Simulation summary

Calculations on metallic lead (space group Fm-3m) with LDA yield a volume of 29.0 Å3/atom. Experiment gives it a volume of 30.33 Å³/atom (diffraction).
With PET-MAD-S 1.6 (machine-learned potential), we obtain for ordered PtGe0.5Si0.5 (space group Pmc21) a volume of 15.8 Å3/atom.
With optB88-vdW, we obtain for lutetium gold germanide (LuAuGe) (space group P63mc) a volume of 20.5 Å3/atom. In experiments on it, the volume is 19.68 Å³/atom (diffraction).
With PBEsol, we obtain for intermetallic ScNbRuFe (space group P4mm) a volume of 14.9 Å3/atom.
With PBE, we obtain for Ga2AsP (space group P2/m) (1 + 1 superlattice) a volume of 22.5 Å3/atom.
With rev-vdW-DF2, we obtain for Sn2Ge2SSe3 (space group Pm) (4 + 4 superlattice) a volume of 24.9 Å3/atom.
With r2SCAN, we obtain for 2H-gallium antimonide a volume of 28.8 Å3/atom.
Calculations on CdMgAsI (space group R3m) with AM05 yield a volume of 34.0 Å3/atom.